Simulation summary

r2SCAN predicts that rhombohedral Ga$_{2}$Al$_{2}$BP$_{5}$ (space group R3m, rhombohedral) ((10$\bar{1}$0)-plane biaxial strain: +1.5%, cell clamped out of plane) (remark: doubtful) has a total (electronic + ionic) dielectric constant of 11.
r²SCAN+SOC predicts that La2ZrN3 (space group P-3m1) has a formation energy from the elements of -1.6 eV/atom.
r2SCAN gives orthorhombic B$_{5}$N$_{3}$PAs (space group Imm2, orthorhombic) (at 2 GPa) an average volume per atom of 8 A^3/atom.
Measurements on Ir (Fm-3m) find a longitudinal speed of sound of 5.32 km/s (polycrystal). Measurements on Ir (fcc) find a Debye temperature of 420 K (approximate). Measurements on Ir (fcc, Fm-3m) find a transverse speed of sound of 3050 m/s. PBEsol gives rhombohedral iridium (space group R$\bar{3}$m, rhombohedral) a polycrystalline P-wave velocity of 5.340 km s⁻¹, a v$_{t}$ (polycrystal) of 2.913 km s⁻¹ and a Debye temperature derived from elastic moduli of 400.2 K.
PBEsol predicts that Ga4AlP5 (space group I-4m2) has an average volume per atom of 20 A^3/atom.
r2SCAN gives tetragonal AuIn$_{2}$AsTe$_{2}$ (space group I$\bar{4}$m2, tetragonal) a lowest zone-center optical phonon frequency (negative if imaginary) of 16.82 cm⁻¹.
PET-OMat-S (machine-learned potential) gives hexagonal PdInBi (space group P6$_{3}$mc, hexagonal) (remark: without LO-TO splitting) an ω$_{max}$(Γ) of 146 cm⁻¹.
SOGGA11 predicts that tetragonal YAuP$_{2}$ (space group I$\bar{4}$m2, tetragonal) has a DOS near E$_{F}$ (about ±0.2 eV) of 0.323 states/eV per atom, an average v$_{F}$ of 4.346 10⁵ m/s, an unscreened plasma energy averaged over polarisation directions of 2.996 eV, an intraband plasma frequency ω$_{p}$ (E ∥ ab) of 3.112 eV, a c-axis Drude plasma frequency of 2.748 eV and a direction-averaged resistivity scaling figure of merit (ρ$_{0λ}$) of 33.97 10⁻¹⁶ Ω m².